First-principles data

Compound	Symmetry	System	Theory	Remark	Result	observed
Mo2S3Se	-	2D slab, under an in-plane biaxial strain of -1%	PBEsol	doubtful	valence band maximum below the vacuum level 5.52 eV	-
ZrN	P6_3/mmc, no. 194	P63/mmc starting geometry	PBE	-	N(E) within ~0.2 eV of E_F 0.264 states/eV per atom	-
CdSiCS	P3m1, no. 156	uniaxial strain ∥ [0001]: -0.5%	PBE	-	lowest optical-branch frequency at the BZ center (negative for an imaginary mode) 81.58 cm-1	-
Na6ZnGa2	C2/m	on the lattice of Na6ZnSn2	PBEsol	-	N(E) within ~0.2 eV of E_F 0.538 states/eV per atom	-
HfZrV2S8	P2/m, no. 10	ISPIN = 1	PBEsol	-	theoretical band gap E_g 0.00 eV	-
KSn2Br5	I4/mcm, no. 140	-	GLLB-SC	-	theoretical band gap E_g 3.91 eV	-
rock-salt GaP	Fm-3m, no. 225	under 1.5 GPa	GFN1-xTB (tight binding)	-	H − H(P63/mmc) -50.68 meV per atom	-
CaAl2ZrO6	P4/mmm, no. 123	-	PBE	-	V/N 10.0 Å3/atom	-
WAg	Pm-3m, no. 221	-	PBEsol	-	formation enthalpy 1.13 eV per atom	-
Ba3Sn2As4	P2_1/c, no. 14	uniaxial strain ∥ [001]: +3.6%	PET-MAD-S 1.6+D3(BJ) (machine-learned potential)	-	energy relative to the unstrained structure 6.519 meV per atom; uniaxial stress (tension positive) 1.832 GPa	-
LuSc2N3	P-3m1, no. 164	-	PET-OMat-S (machine-learned potential)	without LO-TO splitting	highest-frequency Γ mode without LO–TO splitting 625 cm-1	-
GeSe	-	sheet, +1.5% biaxial strain in its plane	SevenNet-0 (machine-learned potential)	-	energy relative to the unstrained structure 2.407 meV per atom; average in-plane stress (tensile positive) 0.569 N/m	-
In5Al2PAs6	Imm2, no. 44	(001) biaxial strain, ε = -1.5%	PBEsol	doubtful: the gap is so narrow that the bands may be inverted	electron band mass 0.03 mₑ	-
MoGa	P213	-	PBEsol	-	V/N 15.2 Å3/atom	-
B2NP	Cm	-1.2% uniaxial strain along [001]	HSE06	-	theoretical band gap E_g 0.00 eV	-
beta′-CuZn	-	-	PW91	-	N(E) within ~0.2 eV of E_F 0.243 states/eV per atom; mean Fermi velocity ⟨v_F⟩ 13.74 10⁵ m/s	-
2H-SiC	-	-	HSE06	-	theoretical minimum direct band gap 5.119 eV	SiC (3C, F-43m): smallest direct gap 5.8 eV (X5v-X1c critical point transition, assigned with band calculation, reflectivity)
WMo3S8	Cmcm, no. 63	-	rev-vdW-DF2	-	formation enthalpy -1.09 eV per atom	-
Nb4O5S5	P-1, no. 2	-	PBEsol	-	unit-cell edge length a 5.383 Å; cell length b 6.154 Å; length of lattice vector c 9.988 Å; density 3.215 g/cc; mean nearest-neighbor separation 2.050 Å	-
Fe3Co	Cmmm, no. 65	uniaxial strain ∥ [001]: -1.5%	MEAM (force field)	-	V/N 11.5 Å3/atom	-
tetragonal ZrO2	-	-	PBE	-	lowest optical-branch frequency at the BZ center (negative for an imaginary mode) 73.34 cm-1	-
SiGe	P-6m2, no. 187	biaxially strained by -1.5% in the (10-10) plane, cell otherwise fixed	r2SCAN	without LO-TO splitting	highest-frequency Γ mode without LO–TO splitting 491 cm-1	Si0.5Ge0.5 (diamond-type random alloy, Fd-3m): highest zone-centre phonon 490 cm⁻¹ (film, 300 K, Raman scattering)
In2GaAlSe6	Cm, no. 8	-	PBE	-	V/N 25.4 Å3/atom	-
NaCl-type ScSe	-	-	LDA	doubtful: it includes the strain energy of another functional's geometry	E − E(P-3m1) -177.3 meV per atom	-
calcite-type GaBO3	-	(0001) biaxial strain, ε = +2%	PBEsol	-	V/N 8.8 Å3/atom	unstrained GaBO3 (R-3c): volume 8.53 Å³/atom (100 K, diffraction)
PtCu5	P-3m1	-	EAM (force field)	-	lowest optical-branch frequency at the BZ center (negative for an imaginary mode) 41.32 cm-1	-
La2RuAlO6	P4/mmm, no. 123	under 3 GPa	PET-OMat-S (machine-learned potential)	-	V/N 11.6 Å3/atom	-
Li3OCl	Pm-3m	+2.25% biaxial strain in the (111) plane	PET-OMAD-S+D3(BJ) (machine-learned potential)	-	energy relative to the unstrained structure 4.823 meV per atom; average of the two in-plane principal stresses (tension taken as positive) 3.099 GPa	-
epsilon-AuSn2	-	(001) biaxial strain, ε = -0.75%	PBE	-	unit-cell edge length a 6.998 Å; cell length b 7.107 Å; length of lattice vector c 12.22 Å; density 9.491 g/cc; mean nearest-neighbor separation 2.780 Å; minimum distance from Au to its nearest neighbors 2.777 Å	AuSn2 (oP24, Pbca): a = 6.86 Å (on the paper's own axes); unstrained AuSn2 (ε, orthorhombic, Pbca): density 10.07 g/cm³
SnSi3O8	C2/m	-3% biaxial strain in the (010) plane, other dimensions held	PBE	-	theoretical band gap E_g 3.72 eV	-
B20 MnSi	-	+3% uniaxial deformation along [110], cell otherwise fixed	PBE	-	theoretical band gap E_g 0.00 eV	unstrained MnSi (P213): band gap 0 eV (a metal, no gap)
Si4CSn3	Pm, no. 6	-	LDA	doubtful: the k-mesh, or the interpolation on it, may be too coarse	N(E) within ~0.2 eV of E_F 0.211 states/eV per atom	-